Calculated properties

According to r2SCAN, KB2H7 in #34 has a mass density of 1.02 g/cm³ and a cohesive energy of 3.24 eV atom⁻¹.
According to r2SCAN, CsTe2O6 in R-3m has a mean atomic volume of 16 Å^3/atom. In the lab, it shows a volume of 15.51 Å³/atom (110 K, diffraction).
According to HSE06, CaMgN2 in #194 has a calculated minimum direct energy gap of 1.37 eV and a mass density of 3.17 g/cm³.
According to r2SCAN, of the electrons alone, at long wavelengths, BeP2O4F4 in #98 has a refractive index of 1.213 and a birefringence Δn of 0.027.